Computed values

PBEsol run on AlMn (P4/mmm), +1.2% (001) biaxial strain (remark: not the ground state) finished: mean atomic volume = 12.5 Å³/atom
PET-OMAD-S (machine-learned potential) run on ordered Cu2SiSe0.5S0.5Te2 (Cm) finished: mean atomic volume = 23.1 Å³/atom
vdW-DF2 run on HgMnTe2 (P3m1) (remark: not the ground state) finished: mean atomic volume = 37.3 Å³/atom
r²SCAN+D3(BJ) run on C22H32Te4 (P-1) finished: mean atomic volume = 10.3 Å³/atom
PET-MAD-S 1.6 (machine-learned potential) run on Y2Ir6B (Fm-3m), -2% biaxial strain in the (001) plane finished: mean atomic volume = 15.1 Å³/atom
BEEF-vdW run on ZrGeSi4N8 (I-4) finished: mean atomic volume = 11.0 Å³/atom
HSE06 run on Ag2ZnGeSe4 (Pmn21) finished: mean atomic volume = 25.1 Å³/atom
HSE06 run on Pb3Si3N8 (P-6) finished: mean atomic volume = 13.7 Å³/atom
r²SCAN run on YSi3 (I4/mmm) finished: mean atomic volume = 17.7 Å³/atom
optB88-vdW run on RuNiCu (Imm2), under uniaxial strain of +1.6% in the [010] direction finished: mean atomic volume = 12.5 Å³/atom
PBEsol run on ordered AlAs0.4Sb0.6 (R-3m), under uniaxial strain of -1% in the [0001] direction finished: mean atomic volume = 21.0 Å³/atom
PBEsol run on Cr2TiW2N5 (P3m1), P3m1-ordered, unlike-pair fraction 5% finished: mean atomic volume = 9.2 Å³/atom
HSE06 run on PtPd2Au (P4/mmm) finished: mean atomic volume = 15.6 Å³/atom
PBEsol run on Co3Pd4Ni (Pmm2), under uniaxial strain of +0.5% in the [010] direction finished: mean atomic volume = 12.7 Å³/atom
GFN1-xTB (tight binding) run on Ga3PAs2 (C2/m), C2/m order with 50% unlike pairs finished: mean atomic volume = 19.2 Å³/atom
Stillinger-Weber (force field) run on ordered HgS0.125Se0.875 (P3m1) finished: mean atomic volume = 27.7 Å³/atom
r²SCAN+D3(BJ) run on C6H4ClAs3 (P-1) finished: mean atomic volume = 14.8 Å³/atom
MACE-MPA-0 (machine-learned potential) run on Sn2SiSe3S (Cc) finished: mean atomic volume = 30.2 Å³/atom
PBEsol run on BaBiCuS2Se (Cmcm) finished: mean atomic volume = 24.5 Å³/atom
r²SCAN run on K2UO4 (Cmmm) finished: mean atomic volume = 21.3 Å³/atom; vs measured: K2UO4 (I4/mmm): volume = 17.62 Å³/atom (diffraction)
r²SCAN run on Pb5CdSn2Te8 (Cm) finished: mean atomic volume = 33.4 Å³/atom
PET-MAD-S 1.6 (machine-learned potential) run on ordered In1.5Al0.5NAs (Pm) finished: mean atomic volume = 22.2 Å³/atom
HSE06 run on Na2AgF3 (P-3m1) finished: mean atomic volume = 13.5 Å³/atom
rev-vdW-DF2 run on ordered WSe0.25Te1.75 (P3m1) finished: mean atomic volume = 24.8 Å³/atom
r²SCAN run on TiVO3 (R3c) (remark: not the ground state) finished: mean atomic volume = 10.4 Å³/atom
PET-OMAD-S (machine-learned potential) run on SrAg2GeS2Se2 (P21212) finished: mean atomic volume = 23.3 Å³/atom
PBEsol run on TiW2Mn (P4/nmm), +2.4% (001) biaxial strain finished: mean atomic volume = 14.7 Å³/atom
r²SCAN run on TaRu4 (I4/m) finished: mean atomic volume = 14.5 Å³/atom
r²SCAN run on Pt4AuNi5 (P4/mmm), spin-restricted finished: mean atomic volume = 13.1 Å³/atom
PBEsol run on Ag3AlS4 (Pc) finished: mean atomic volume = 21.3 Å³/atom
PBEsol run on ordered AlAs0.875Sb0.125 (R3) finished: mean atomic volume = 21.6 Å³/atom
PBEsol run on IrPtGe2Si2 (R-3m), -1.2% biaxial strain in the (0001) plane finished: mean atomic volume = 16.3 Å³/atom